First-principles data

| Compound | Space group | Case | Theory | Remark | Result | measured |
|---|---|---|---|---|---|---|
| rhombohedral ScAlN2 | R-3m, no. 166 | - | HSE06 | - | calculated energy gap 1.9 eV | - |
| Sn3SiGe4 | P-43m | - | GGA-PBEsol | - | electronic DOS in a window of about ±0.4 eV centered on the Fermi energy 0.063 states/eV per atom; G_VRH 35.18 GPa; Young's modulus (Voigt–Reuss–Hill average) 87.70 GPa; SiGe–SnGe mixing energy (F-43m endmembers as reference) 28.69 meV per atom | - |
| tetragonal AgCuZn2 | P4/mmm, no. 123 | (110) surface plane, 8.5 Å thick film | WC | - | workfunction 4.5 eV | - |
| NaPtInPb | F-43m | - | GGA-PBEsol | - | formation enthalpy -0.2 eV atom⁻¹ | - |
| Y2O3 | R-3c | - | GGA-PBEsol | - | lattice parameter along the a axis 5.753 Å; c lattice constant 14.95 Å; density 5.252 g/cm^3; nearest-neighbor distance averaged over all atoms 2.224 Å; mean bond length at the Y site for 6-fold coordination 2.280 Å | Y2O3 (Ia-3): density 5.01 g/cm³ (298 K) |
| orthorhombic Sn2SSe | Pmc2_1, no. 26 | 2D sheet, 3-layer stack | PBE0@PBE | - | calculated energy gap 1.9 eV | - |
| Ti2HfCN2 | P-3m1 | - | GGA-PBEsol | - | second-order elastic constant C33 488.7 GPa; second-order elastic constant C44 207.4 GPa; Poisson's ratio from the Hill-averaged bulk and shear moduli 0.214; polycrystalline longitudinal sound velocity 7.827 km s⁻¹; aggregate shear-wave velocity VS 4.721 km s⁻¹; Debye temperature from elastic constants 714.9 K | - |
| cubic RuSe2 | - | (001) surface plane, 8.9 Å thick film | HSE06@PBE | - | CBM depth below vacuum 4.1 eV | - |
| InAl2Ga3N6 | P1 | - | GGA-PBE | doubtful: it includes the strain energy of another functional's geometry | InGa5N6–InAl5N6 mixing energy (R3 endmembers as reference) -3.521 meV per atom | - |
| hexagonal Nb2CP | P6_3/mmc, no. 194 | N_C defect, 1-in-8 replacement | r²SCAN | - | electronic DOS in a window of about ±0.4 eV centered on the Fermi energy 0.347 states/eV per atom | - |
| C40 TaSi2 | P6422 | (0001) surface, 10.9 Å film | r²SCAN | - | workfunction 4.2 eV | TaSi2 (P6422): work function 4.75 eV |
| HfZr3O8 | P1 | - | GGA-PBE | - | CBM effective mass 1.62 m_0 | - |
| orthorhombic ZnAl2 | Immm, no. 71 | (001) surface plane, 4.2 Å thick film | LDA | - | workfunction 4.3 eV | - |
| bcc Au | - | - | EAM (force field) | - | second-order elastic constant C11 148.8 GPa; second-order elastic constant C12 156.7 GPa; second-order elastic constant C44 53.33 GPa | - |
| orthorhombic TiMoSi4 | F222, no. 22 | - | GGA-PBE | - | lattice parameter along the a axis 4.690 Å; lattice parameter b 8.279 Å; c lattice constant 8.566 Å; density 5.116 g/cm^3; nearest-neighbor distance averaged over all atoms 2.518 Å; mean bond length at the Mo site for 10-fold coordination 2.668 Å | - |
| CsMnI3 | P63/mmc | - | GGA-PBEsol | - | calculated largest energy gap near the Fermi level 1.640 eV; calculated occupied-unoccupied gap 1.640 eV | - |
| tetragonal NiCu5 | P4/mmm, no. 123 | - | GGA-PBEsol | - | calculated energy gap 0.0 eV | - |
| β-Si3N4 | - | (0001) surface plane, 4.4 Å thick film | GGA-PBEsol | - | CBM depth below vacuum 4.6 eV | Si3N4 (amorphous): electron affinity 2 eV |
| epsilon-Au3In | - | (100) surface plane, 4.7 Å thick film | PW91 | - | electronic DOS in a window of about ±0.2 eV centered on the Fermi energy 0.373 states/eV per atom | - |
| rhombohedral Al2NP | R3m, no. 160 | (11-20) surface plane, 5.2 Å thick film | PBE+D3(BJ) | - | calculated Eg^dir 0.828 eV | - |
| Bi2TaNbSe8 | - | 2D sheet | LDA | - | nearest-neighbor distance averaged over all atoms 2.603 Å; separation of the outermost nuclei along the surface normal 3.194 Å; lattice parameter along the a axis 7.358 Å; lattice parameter b 13.73 Å; mean bond length at the Ta site for 6-fold coordination 2.566 Å; mean bond length at the Nb site for 6-fold coordination 2.582 Å | - |
| monoclinic W2Mo3 | C2/m, no. 12 | (100) surface plane, 12.8 Å thick film | GGA-PBE | - | workfunction 4.1 eV | - |
| rhombohedral In | R-3m, no. 166 | (10-11) surface plane, 11.5 Å thick film | GGA-PBE | doubtful | electronic DOS in a window of about ±0.2 eV centered on the Fermi energy 0.623 states/eV per atom | - |
| cubic InN | - | - | GGA-PBE | - | volume per atom 16 Å3/atom | InN (P63mc): volume 15.39 Å³/atom (diffraction) |